tetragonal germanium disulphide (P4_2/nmc) was studied in rev-vdW-DF2, where its volume equals 22.2 Å³/atom. As measured, GeS2 (I-42d) has a volume of 22.88 Å³/atom (diffraction).
rhombohedral ordered Hf0.25Zr0.75Cl2 (R3m) was studied in PET-OMat-S+D3(BJ) (machine-learned potential), where its volume equals 20.9 Å³/atom.
Within SCAN, cubic vanadium silicide (VSi) (P2_13) is found to have a volume of 13.0 Å³/atom.
Within DFT-r2SCAN, orthorhombic Ag3Sn is found to have a volume of 18.8 Å³/atom. In experiments on it, the volume is 18.49 Å³/atom (diffraction).